VZr₂NbO₈ in Cmm2 was studied in PET-OMat-S (machine-learned potential), where its shear modulus (Hill average) equals 76.38 GPa, its Young's modulus (Hill average) equals 201.9 GPa, its Poisson's ratio (Hill average) equals 0.322, its longitudinal speed of sound in a polycrystal equals 7.571 km/s, its transverse speed of sound in a polycrystal equals 3.879 km/s and its elastic Debye temperature equals 559.1 K. Within HSE06, Mg₂CdZnS₄ in P3m1 (ordered P3m1 structure with 40% unlike-atom pairs) is found to have a volume of 23 Å³/atom. Within r2SCAN, BaMgAuSi2 in I-4m2 is found to have a bulk modulus of 69 GPa. Within HSE06, BiO2 in Fm-3m (remark: doubtful: it includes the strain energy of another functional's geometry) is found to have an energy of formation of -0.7 eV/atom. GdKS2 in R-3m was studied in PBEsol, where its largest spin moment on one atom equals 6.776 μB. SrAl₂SnO₆ in R32 was studied in LDA, where its energy of formation equals -2.9 eV/atom. Within rVV10, Xe in P6₃/mmc is found to have a lowest optical phonon at the zone centre (negative if imaginary) of 24.59 cm⁻¹. Within MS0, Fe₄Ni₅ in I4/mmm is found to have a net moment of 1.7 μB/atom. Within PET-OMAD-S+D3(BJ) (machine-learned potential), ScGa₂AlN₄ in Pm (under 6 GPa) is found to have a volume of 11 Å³/atom. Within PET-MAD-S 1.6 (machine-learned potential), YPt₂Al in P6₃/mmc is found to have a volume of 19 Å³/atom. Within PBEsol, Re₅Ga in Cmmm is found to have a lowest optical phonon at the zone centre (negative if imaginary) of 73.91 cm⁻¹. Within SevenNet-0 (machine-learned potential), Al₂SSe₂ in I4₁md (-3.6% axial strain along [110] at fixed cross-section) is found to have an energy relative to the unstrained cell of 4.446 meV/atom and a uniaxial stress, positive in tension of -1.414 GPa. CoNi₄ in Immm was studied in PBEsol+DMFT, where its largest lasting moment of a d shell in the paramagnet equals 1.234 μB, its largest instantaneous moment of a d shell equals 1.745 μB and its mass enhancement of the quasiparticles equals 2.526. L12 TaCo3 in Pm-3m (+3% uniaxial strain along [111], other dimensions held) was studied in EAM (force field), where its energy relative to the unstrained cell equals 12.55 meV/atom and its uniaxial stress, positive in tension equals 10.62 GPa. Within PBEsol+SOC, GdScSi in I4/mmm (+3% equibiaxial strain in (001)) is found to have a net moment of 2.6 μB/atom. Within r2SCAN, BeHgCuSe₃ in Imm2 (at the lattice parameters of BeHgCuS₃) is found to have a density of states within about 0.2 eV of the Fermi level of 0.292 states/eV per atom. Within rVV10, WPt₇ in Fm3̄m is found to have a volume of 16 Å³/atom. Pd2Ni2SnGe in C2/m was studied in SevenNet-0 (machine-learned potential), where its bulk modulus equals 150 GPa. Within SCAN, W5VN6 in P3m1 is found to have a density of states within about 0.4 eV of the Fermi level of 0.669 states/eV per atom. Ti₂Ir₃CuSi₄ in P4̄m2 was studied in optB86b-vdW, where its energy of formation equals -0.6 eV/atom. Pb2CdZnSe4 in Pm was studied in HSE06, where its energy of formation equals -0.6 eV/atom. LaYRh₂In₄ in C2/m (under 1.5 GPa) was studied in optPBE-vdW, where its density of states within about 0.4 eV of the Fermi level equals 0.538 states/eV per atom. Experiment gives Cs2TeCl6 (Fm-3m) a volume of 31.65 Å³/atom (diffraction). vacancy-ordered double perovskite Cs2TeCl6 in Fm-3m was studied in PET-OMAD-S (machine-learned potential), where its volume equals 32 Å³/atom. Within HSE06, La₈AsP₃Sb₄ in I4/mmm is found to have a shear modulus (Hill average) of 39.80 GPa, a Young's modulus (Hill average) of 98.77 GPa, an elastic constant C11 of 113.4 GPa, an elastic constant C12 of 56.18 GPa, an elastic constant C13 of 20.77 GPa and an elastic constant C33 of 149.3 GPa. Y₂ScInN₄ in C2/m was studied in PET-OMat-S+D3(BJ) (machine-learned potential), where its energy of formation equals -1.4 eV/atom. Ti3Cr5 in Cmmm was studied in PET-OMat-S (machine-learned potential), where its shear modulus (Hill average) equals 31.80 GPa, its Young's modulus (Hill average) equals 86.65 GPa, its Poisson's ratio (Hill average) equals 0.362, its longitudinal speed of sound in a polycrystal equals 4.878 km/s, its transverse speed of sound in a polycrystal equals 2.266 km/s and its elastic Debye temperature equals 318.9 K. Within PBEsol, Sr₂SnPtO₆ in Fm3̄m is found to have a longitudinal speed of sound in a polycrystal of 6.040 km/s, a transverse speed of sound in a polycrystal of 3.338 km/s and an elastic Debye temperature of 472.5 K. MgAlGaHfO₆ in R3 was studied in r2SCAN, where its shear modulus (Hill average) equals 98.95 GPa, its Young's modulus (Hill average) equals 254.6 GPa, its elastic constant C11 equals 376.8 GPa, its elastic constant C12 equals 167.1 GPa and its elastic constant C13 equals 109.1 GPa. Rb₃CrH₆ in Fm3̄m was studied in B1WC, where its theoretical band gap equals 4.1 eV. VPbO₂ in R3̄m (spin-parallel state) was studied in r2SCAN, where its density of states within about 0.4 eV of the Fermi level equals 0.715 states/eV per atom, its spin polarisation near the Fermi level equals 92.18 % and its largest spin moment on one atom equals 1.699 μB. Within BEEF-vdW, Au₂In₂Sb in P3m1 (under 2 GPa) is found to have a volume of 25 Å³/atom. Within EV93, SO2 in Aea2 (at 3 GPa) is found to have a mean electron mass of 2.15 m_e.